Task: estimate the DFT-r2SCAN result for NbSi4Ta5Zr2 in Cmm2.
Answer: theoretical density 10.67 g/cc, mean nearest-neighbour distance 2.635 Å, lattice constant a 5.123 Å, cell parameter along the b axis 8.935 Å, cell parameter along the c axis 8.790 Å and average distance from the Nb site to its 15 nearest neighbors 3.062 Å

Q: What does DFT-PBEsol give for Mn2Te3 in R-3?
A: The theoretical density is 7.581 g/cc, the mean nearest-neighbour distance is 2.619 Å, the lattice constant a is 6.618 Å, the cell parameter along the c axis is 17.07 Å and the average distance from the Te site to its 4 nearest neighbors is 2.620 Å.

Task: estimate the PBE+D3(BJ) result for CdS in P-6m2.
Answer: theoretical density 5.822 g/cc, mean nearest-neighbour distance 2.749 Å, lattice constant a 3.732 Å, cell parameter along the c axis 3.416 Å and smallest separation between any cadmium atom and another atom 2.749 Å
When CdS (P63mc) is measured, the density is 4.9 g/cm³.

Q: What does DFT-PBE give for BaHfO6SnZr in R3m?
A: The theoretical density is 6.868 g/cc, the mean nearest-neighbour distance is 2.169 Å, the lattice constant a is 5.946 Å, the cell parameter along the c axis is 14.73 Å and the average distance from the Ba site to its 3 nearest neighbors is 2.836 Å.

Task: estimate the DFT-PBE result for Cu2TlS2 in I4/mmm.
Answer: theoretical density 6.637 g/cc, mean nearest-neighbour distance 2.558 Å, lattice constant a 3.797 Å, cell parameter along the c axis 13.73 Å and average distance from the Cu site to its 4 nearest neighbors 2.355 Å
Experimentally, it has a = 3.777, c = 13.379 Å (diffraction).

Task: estimate the DFT-PBE result for PrRu2Si2 in I4/mmm.
Answer: theoretical density 7.681 g/cc, mean nearest-neighbour distance 2.555 Å, lattice constant a 4.207 Å, cell parameter along the c axis 9.750 Å and average distance from the Ru site to its 4 nearest neighbors 2.389 Å

Task: estimate the DFT-PBE result for BaPtAs in P213.
Answer: theoretical density 8.518 g/cc, mean nearest-neighbour distance 2.759 Å, lattice constant a 6.823 Å and average distance from the As site to its 3 nearest neighbors 2.473 Å
Measurements on it find a = 6.716 Å (SrSi2-type derivative).

Q: What does DFT (LDA) give for BLaLu3 in Pm-3m?
A: The theoretical density is 9.300 g/cc, the mean nearest-neighbour distance is 2.674 Å, the lattice constant a is 4.939 Å and the average distance from the Lu site to its 2 nearest neighbors is 2.469 Å.

Task: estimate the DFT-PBEsol result for Al3CdPd2 in Fmm2.
Answer: theoretical density 6.720 g/cc, mean nearest-neighbour distance 2.609 Å, lattice constant a 5.422 Å, cell parameter along the b axis 8.802 Å, cell parameter along the c axis 8.412 Å and average distance from the Cd site to its 15 nearest neighbors 3.079 Å

Task: estimate the DFT-PBE result for B2Ta in P63/mmc.
Answer: theoretical density 11.40 g/cc, mean nearest-neighbour distance 1.961 Å, lattice constant a 3.050 Å, cell parameter along the c axis 14.65 Å and average distance from the Ta site to its 10 nearest neighbors 2.421 Å
When B2Ta (P6/mmm) is measured, the density is 12.6 g/cm³ (298 K).

Q: What does DFT-PBEsol give for O6Pb2ScTa in Pmm2 (ordered Pmm2 structure with 67% unlike-atom pairs)?
A: The theoretical density is 8.996 g/cc, the mean nearest-neighbour distance is 2.080 Å, the lattice constant a is 4.032 Å, the cell parameter along the b axis is 5.769 Å and the cell parameter along the c axis is 5.844 Å.

Task: estimate the DFT-PBE result for Al4As3B4N5 in P3m1.
Answer: theoretical density 3.945 g/cc, mean nearest-neighbour distance 1.814 Å, lattice constant a 2.881 Å, cell parameter along the c axis 26.11 Å and average distance from the N site to its 4 nearest neighbors 1.770 Å

Q: What does DFT-PBEsol give for Cu2ZnHfO4 in P-3m1?
A: The theoretical density is 7.275 g/cc, the mean nearest-neighbour distance is 1.876 Å, the lattice constant a is 3.167 Å, the cell parameter along the c axis is 11.43 Å and the average distance from the Hf site to its 6 nearest neighbors is 2.109 Å.

Task: estimate the PBE+D3(BJ) result for Al2B3InN6 in Amm2.
Answer: theoretical density 3.797 g/cc, mean nearest-neighbour distance 1.603 Å, lattice constant a 5.618 Å, cell parameter along the b axis 2.834 Å, cell parameter along the c axis 15.67 Å and average distance from the In site to its 3 nearest neighbors 1.930 Å

Task: estimate the PBE+D3(BJ) result for Nb3S8Ta in R3m.
Answer: theoretical density 5.339 g/cc, mean nearest-neighbour distance 2.458 Å, lattice constant a 6.600 Å, cell parameter along the c axis 17.71 Å and average distance from the Ta site to its 6 nearest neighbors 2.463 Å

Task: estimate the DFT-PBE result for L10 MnPd in P4/mmm (remark: not the ground state).
Answer: theoretical density 8.825 g/cc, mean nearest-neighbour distance 2.711 Å, lattice constant a 2.992 Å, cell parameter along the c axis 3.391 Å and average distance from the Pd site to its 12 nearest neighbors 2.805 Å
Measurements on MnPd (P4/mmm) find a = 2.877, c = 3.585 Å (diffraction).